With PBEsol+DMFT, we obtain for a (1 0 0)-oriented Co2Ge surface (#62) (slab thickness = 4.9 Å) a maximum PM-phase persistent d-shell moment of 1.283 Bohr magnetons, a largest unscreened (instantaneous) d-shell local moment of 1.745 Bohr magnetons and a ratio of the quasiparticle effective mass to the band mass of 2.993. With PET-OMAD-S (machine-learned potential), we obtain for Sr3Mg2Au3Sn (Amm2) a volume per atom of 25.5 A^3/atom. With LDA, we obtain for the (110) surface of Ru3GeSi2 (P4/mmm) (6.2 Å film) a DOS within ~0.2 eV of EF of 0.687 states/eV per atom. Calculations on Ba substituting for Rb in RbKPdBr4 (Pmmm) (1 in 8) with GAM (remark: doubtful: it includes the strain energy of another functional's geometry) yield a ΔE_sub of -1.83 eV. When SnO2 (rutile, P42/mnm) is measured, the ionisation energy is 8.5 eV. Calculations on a (0 0 1)-oriented SnO2 surface (#227) (slab thickness = 9.0 Å) with LDA yield a VBM depth below vacuum of 6.73 eV. Calculations on Cl incorporated on the S sublattice (Cl_{S}) (site 2 of 3) in Ta2PdS6 (#12) (on 1 of 18 sublattice sites) with optB88-vdW (remark: doubtful: it includes the strain energy of another functional's geometry) yield a ΔE_sub of 0.02 eV. With r2SCAN, we obtain for BaSr2Mn2Si4O14 (#5) a mean interatomic distance between manganese and its 2 nearest neighbouring atoms of 1.870 angstrom. Calculations on the (010) surface of CdHg2Te3 (Cc) (20.7 Å film) with r2SCAN yield an electron affinity (EA) of 4.56 eV. Calculations on Rh2NiZn3 (P-3m1) with r2SCAN yield a volume per atom of 12.8 A^3/atom. Calculations on a neutral F interstitial in Cs5Br3I2 (C2/m) (30-atom cell, from the pure elements) with PBEsol yield a defect formation energy of -0.97 eV. With PET-OMat-S (machine-learned potential), we obtain for Ge incorporated on the Al sublattice (Ge_{Al}) (site 2 of 7) in Al7P3As4 (#160) (on 1 of 21 sublattice sites) a ΔE_sub of 1.62 eV. Calculations on a (1 0 0)-oriented PdNi2 surface (#71) (slab thickness = 6.5 Å) with r2SCAN yield a DOS within ~0.2 eV of EF of 1.134 states/eV per atom, a spin polarization near EF of -73.12 % and a maximum local spin moment of 0.981 Bohr magnetons.